DFT results

| crystal | symmetry | case | theory | remark | result | expt. |
|---|---|---|---|---|---|---|
| BaCuSO | Pmmm, No. 47 | - | AM05 | - | DOS near EF (about ±0.2 eV) 0.436 states/eV per atom; avg. Fermi velocity vF 4.210 10⁵ m/s; VRH shear modulus G 24.11 GPa; Hill Young's modulus EH 64.82 GPa; νH 0.345; polycrystalline longitudinal sound velocity 4.427 km/s | - |
| GeSnO2I2 | P4mm, No. 99 | - | LDA | - | DOS near EF (about ±0.2 eV) 0.362 states/eV per atom | - |
| Ag2CuPO4 | P1 | +1.6% uniaxial strain along [001] | r2SCAN | - | calculated VBM–CBM gap 0.63 eV | - |
| TiCo3Ni5 | Imm2 | - | r2SCAN | doubtful | cell length a 3.574 Å; b 7.422 Å; unit-cell parameter c 7.506 Å; density ρ 8.642 g/cc; average nearest-neighbor distance 2.443 Å | - |
| Cu2ZnSnS4 | Pmc21 | - | SCAN+rVV10 | doubtful: it includes the strain energy of another functional's geometry | energy relative to the Pmn21 ordering 39.75 meV/atom | - |
| KNiGaF6 | P312, No. 149 | magnetic moments in a 120° spiral | PBEsol | - | net spin moment 0.00 μB per atom | - |
| Cu5InF8 | C2/m, No. 12 | - | LDA | doubtful: it includes the strain energy of another functional's geometry | enthalpy of formation -1.40 eV atom⁻¹ | - |
| CS2 | Cmce | at 4 GPa | HSE06+D3 | without LO-TO splitting | top zone-centre optical mode 1602 1/cm | CS2 (Cmce) at ambient pressure: highest zone-centre phonon 1530 cm⁻¹ (ATR infrared) |
| Cu2CdHfSe2Te2 | Fmm2, No. 42 | lattice parameters set to Cu2CdTiSe2Te2 values | r2SCAN | - | average nearest-neighbor distance 2.490 Å; average distance from the Hf site to its 4 nearest neighbors 2.612 Å | - |
| ZrSnPtTe6 | Cm | - | r2SCAN | - | average distance from the Zr site to its 6 nearest neighbors 2.925 Å | - |
| ScSbSe3 | P21/m | +1.6% biaxial strain in the (001) plane | r²SCAN+D3(BJ) | - | volume per atom 26.6 Å^3/atom | - |
| La2Mo2C3 | C2/m, No. 12 | +3% (100) biaxial strain, out-of-plane dimension fixed | PBEsol | doubtful: the average over energy may be far from the value at the Fermi level itself, and can even change the other way | DOS near EF (about ±0.2 eV) 0.433 states/eV per atom | - |
| NpIr2Si2 | P4/nmm, No. 129 | +0.75% uniaxial deformation along [001] | r²SCAN+SOC | not the ground state | DOS near EF (about ±0.2 eV) 0.618 states/eV per atom; highest spin magnetic moment among all atomic sites 3.321 μB; maximum absolute m_orb over all atomic sites 2.298 μB | - |
| KPrS2 | R-3m, No. 166 | - | r²SCAN+SOC | - | calculated VBM–CBM gap 0.00 eV | - |
| LiAlTe2 | I-42d, No. 122 | lattice parameters set to LiGaTe2 values | HSE06@PBE | - | calculated smallest direct gap 2.972 eV | - |
| Ca4Ni4Si3Ge | R3 | on the lattice of Ca4Pt4Si3Ge | LDA | - | DOS near EF (about ±0.4 eV) 0.418 states/eV per atom | - |
| Na2NiO2 | Immm, No. 71 | -1% isotropic strain within the (100) plane | MACE-MPA-0 (machine-learned potential) | - | volume per atom 13.2 Å^3/atom | unstrained Na2NiO2 (Cmc21): volume 11.84 Å³/atom (diffraction) |
| ScFeC2 | Amm2, No. 38 | +0.8% isotropic strain within the (001) plane | HSE06 | - | net spin moment 0.45 μB per atom | - |
| Na2Li2RhO4 | C2/m, No. 12 | - | HISS | - | highest spin magnetic moment among all atomic sites 0.693 μB | - |
| Sc4Pd3 | R-3m | - | AM05 | doubtful: it includes the strain energy of another functional's geometry | enthalpy of formation -0.68 eV atom⁻¹ | - |
| ZnVAlO4 | Imma | spins alternating (110) planes | r2SCAN | doubtful | energy relative to the ferromagnetically initialized configuration 191.3 meV per V atom | - |
| MgY2Ag | Fm-3m, No. 225 | - | PET-OMat-S (machine-learned potential) | - | ΘD (elastic) 237.8 K | - |
| HfCuIr2Co2Al2 | P-4m2, No. 115 | - | r2SCAN | - | DOS near EF (about ±0.2 eV) 0.335 states/eV per atom | - |
| Cr6Al2O | P-3m1, No. 164 | - | LAK | - | DOS near EF (about ±0.2 eV) 0.704 states/eV per atom | - |